First-principles data

crystal; symmetry; case; method; result; measured
orthorhombic Mn1 O8 Ru1 Sr4; Cmmm; -; PBE+U; "unit cell dimension a 5.636 Å; lattice constant b 12.48 Å; cell parameter along the c axis 5.635 Å"; -
thortveitite-type In₂Ge₂O₇; -; at p = 10 GPa; DFT (PBE); "unit cell dimension a 6.663 Å; lattice constant b 8.621 Å; cell parameter along the c axis 4.902 Å; ρ 5.853 g/cc; mean NN distance 1.811 Å; minimum distance from In to its nearest neighbors 2.103 Å"; In2Ge2O7 (C2/m): a = 6.647, b = 8.773, c = 4.918 Å (300 K, X-ray diffraction, on the paper's own axes)
CsCl-type TlBr; Pm-3m; -; DFT (PBEsol); "unit cell dimension a 3.908 Å; ρ 7.910 g/cc; mean NN distance 3.384 Å"; a = 3.97 Å (CsCl type, 298 K), density 7.557 g/cm³ (B2)
monoclinic C6 Ta5 Ti1; C2/m; -1.5% (001) biaxial strain; DFT (r2SCAN); "unit cell dimension a 16.09 Å; lattice constant b 3.102 Å; cell parameter along the c axis 5.484 Å; ρ 13.15 g/cc; mean NN distance 2.197 Å; minimum distance from Ti to its nearest neighbors 2.190 Å"; -
CoNiSi4; R-3m; -; DFT (PBEsol); "unit cell dimension a 3.770 Å; cell parameter along the c axis 18.48 Å; ρ 5.037 g/cc; mean NN distance 2.289 Å; minimum distance from Si to its nearest neighbors 2.274 Å; d_max from Si to its first coordination shell 2.666 Å"; -
hexagonal Br2 Cd1; P6₃mc; -; PBE+D3(BJ); "unit cell dimension a 3.997 Å; cell parameter along the c axis 12.56 Å; ρ 5.204 g/cc; mean NN distance 2.794 Å"; "a = 3.985, c = 12.561 Å (Cd(OH)Cl type (C27)); Br2 Cd1 (hexagonal): density 5.192 g/cm³"
hexagonal As7 Co12 Tm2; P6̄; -; DFT (PBE); "unit cell dimension a 9.340 Å; cell parameter along the c axis 3.704 Å"; -
W2CuAl5; P4/mmm; +1.6% biaxial strain in the (110) plane; DFT (PBE); "unit cell dimension a 3.803 Å; cell parameter along the c axis 8.382 Å; ρ 7.755 g/cc; mean NN distance 2.661 Å; minimum distance from W to its nearest neighbors 2.661 Å; d_max from W to its first coordination shell 2.900 Å"; -
Ta2WMoSe8; P3m1; +0.75% uniaxial strain along [11-20]; PBE+D3(BJ); "unit cell dimension a 3.352 Å; cell parameter along the c axis 25.33 Å; ρ 8.539 g/cc; mean NN distance 2.560 Å; minimum distance from Mo to its nearest neighbors 2.538 Å; d_max from Mo to its first coordination shell 2.545 Å"; -
tetragonal TiH₂; -; -0.5% (110) biaxial strain; DFT (PBEsol); "unit cell dimension a 3.181 Å; cell parameter along the c axis 4.115 Å; ρ 3.979 g/cc; mean NN distance 1.894 Å; minimum distance from H to its nearest neighbors 1.894 Å; d_max from H to its first coordination shell 2.263 Å"; "unstrained TiH2 (I4/mmm): a = 3.163, c = 4.391 Å; unstrained TiH2 (tetragonal, I4/mmm): density 3.9 g/cm³"
trigonal Ge1 Sn2 Te3; P3̄m1; -; DFT (PBE); "unit cell dimension a 4.423 Å; cell parameter along the c axis 10.87 Å; ρ 6.249 g/cc; mean NN distance 3.108 Å; minimum distance from Te to its nearest neighbors 3.037 Å; d_max from Te to its first coordination shell 3.181 Å"; -
hexagonal ordered AlSe₀.₅S₀.₅; P6̄m2; +1.5% (0001) biaxial strain; PBE+D3(BJ); "unit cell dimension a 3.691 Å; cell parameter along the c axis 15.86 Å; ρ 2.929 g/cc; mean NN distance 2.397 Å; minimum distance from Se to its nearest neighbors 2.441 Å; d_max from Se to its first coordination shell 2.441 Å"; -